Computed values

Crystal & Space group & Case & Functional & Remark & Result & expt. \\
\hline
ScBiO3 & P2_1/c, #14 & (001) facet, 15.0 Å film & HISS & doubtful: it includes the strain energy of another functional's geometry & surface energy 0.4 J/m2 & - \\
MgYPd5P2 & P4/mmm & neutral Pd vacancy (14-fold site), 36-atom cell & r2SCAN+rVV10 & - & D(E) averaged from about 0.4 eV below to about 0.4 eV above E_F 0.269 states/eV per atom & - \\
Pt2NiAl4 & R-3m, #166 & (10-10) facet, 4.8 Å film & DFT (r2SCAN) & - & mean nearest-neighbour (NN) spacing 2.444 Å; film thickness measured between the outermost atomic centers 3.580 Å; minimum atomic pair distance r_min 2.392 Å & - \\
AuAgSn2 & P2_1/m, #11 & (001) facet, 7.0 Å film & vdW-DF & doubtful: it includes the strain energy of another functional's geometry & surface energy 0.5 J/m2 & - \\
Ag2ZnGeTe4 & I-4, #82 & - & DFT (r2SCAN) & - & cell parameter a 6.361 Å; lattice constant c 12.08 Å & - \\
InGa4AsSb4 & R3m & - & PET-OMat-S (machine-learned potential) & - & atomic volume 30 A^3/atom & - \\
La4Cs4SeS3Te4 & R3m & - & hybrid DFT (HSE06) & - & atomic volume 38 A^3/atom & - \\
Zr2ZnAl & I4/mmm, #139 & - & HISS & - & D(E) averaged from about 0.2 eV below to about 0.2 eV above E_F 0.599 states/eV per atom; mean carrier speed at the Fermi energy 4.287 10⁵ m/s & - \\
GeSi5 & Amm2 & C substituting for Ge, 1 in 12 & PET-OMat-S (machine-learned potential) & - & energy of substitution 1.4 eV & - \\
Ir3ZnGa2 & P4/mmm, #123 & (110) facet, 4.3 Å film & DFT (PBEsol) & - & calculated VBM–CBM gap 0.0 eV & - \\
NaHg & Cmcm & (001) surface, 10.3 Å film & r2SCAN+D4 & doubtful: it includes the strain energy of another functional's geometry & surface energy 0.4 J/m2 & - \\
NaAsS2 & C2/c & (001) surface, 11.0 Å film & DFT (r2SCAN) & - & electron affinity 3.9 eV & - \\
Mg6Y2Zr & P6/mmm, #191 & (10-10) facet, 7.7 Å film & hybrid DFT (HSE06) & - & work function 3.8 eV & - \\
Ir2Ga & P2/m, #10 & neutral V_Ga, 24-atom cell & rev-vdW-DF2 & - & D(E) averaged from about 0.4 eV below to about 0.4 eV above E_F 0.738 states/eV per atom & - \\
Ge4SnSiN8 & R3m & - & SevenNet-0 (machine-learned potential) & - & E_f -0.1 eV/atom & - \\
SrLa3MgIn3 & R3m, #160 & - & DFT (r2SCAN) & - & E_f -0.5 eV/atom & - \\
Hf4BiAsP2 & P-6m2, #187 & (11-20) facet, 7.5 Å film & hybrid DFT (HSE06) & - & D(E) averaged from about 0.2 eV below to about 0.2 eV above E_F 0.410 states/eV per atom & - \\
MgCu4Bi & F-43m, #216 & Sn_Bi, 25% Sn & BEEF-vdW & - & D(E) averaged from about 0.4 eV below to about 0.4 eV above E_F 0.311 states/eV per atom & - \\
SnPt3S4Se4 & Cm, #8 & freestanding sheet, 1 layer & r2SCAN+D3(BJ) & - & E_f -0.4 eV/atom & - \\
Au2Cu & P-62m, #189 & - & r2SCAN+D3(BJ) & - & atomic volume 15 A^3/atom & - \\
TiNbWN3 & P3m1, #156 & neutral V_N (next to 3 Nb and 3 Ti), 24-atom cell & hybrid DFT (HSE06) & - & D(E) averaged from about 0.4 eV below to about 0.4 eV above E_F 0.209 states/eV per atom & - \\
Ti4WMn5 & P4/mmm, #123 & - & DFT (PBEsol) & - & net magnetic moment μ 0.2 μ_B/atom & - \\
La8As3P3N & R-3m, #166 & S_P, 1 in 6 & MACE-MPA-0 (machine-learned potential) & - & energy of substitution -1.2 eV & - \\
PdGe3P2 & P1, #1 & - & WC & doubtful: it includes the strain energy of another functional's geometry & E_f -0.2 eV/atom & - \\
Sb2SeTe2 & C2/m, #12 & freestanding sheet, 2 layers & rev-vdW-DF2 & - & calculated VBM–CBM gap 0.4 eV & bulk Sb2SeTe2 (R-3m): band gap = 0.34 eV (296 K, optical transmission) \\
Ba2NbO4 & I4/mmm, #139 & - & DFT (r2SCAN) & - & atomic volume 16 A^3/atom & - \\
Ba2Zn2Al & C2/m, #12 & - & vdW-DF-cx & - & D(E) averaged from about 0.4 eV below to about 0.4 eV above E_F 0.748 states/eV per atom & - \\
Ta3Ag2 & I4/mmm, #139 & (110) facet, 9.5 Å film & EAM (force field) & - & surface energy 1.5 J/m2 & - \\
KEuPdO3 & C2/m, #12 & - & SevenNet-0 (machine-learned potential) & - & atomic volume 16 A^3/atom & volume = 15.13 Å³/atom (294 K, diffraction) \\
FePtCu & Imm2 & (100) surface, 5.4 Å film & hybrid DFT (HSE06) & - & D(E) averaged from about 0.2 eV below to about 0.2 eV above E_F 0.402 states/eV per atom; largest local spin magnetic moment μ_spin 3.487 μB & - \\
Sr2TiOsO6 & Fm-3m, #225 & F_O, 1 in 18 & hybrid DFT (HSE06) & doubtful: the cell isn't fully relaxed & D(E) averaged from about 0.4 eV below to about 0.4 eV above E_F 0.182 states/eV per atom & - \\
Ba2Pd4Sn3Bi & P-4m2 & Cd substituting for Sn (4-fold site), 1 in 9 & BEEF-vdW & - & D(E) averaged from about 0.4 eV below to about 0.4 eV above E_F 0.528 states/eV per atom & - \\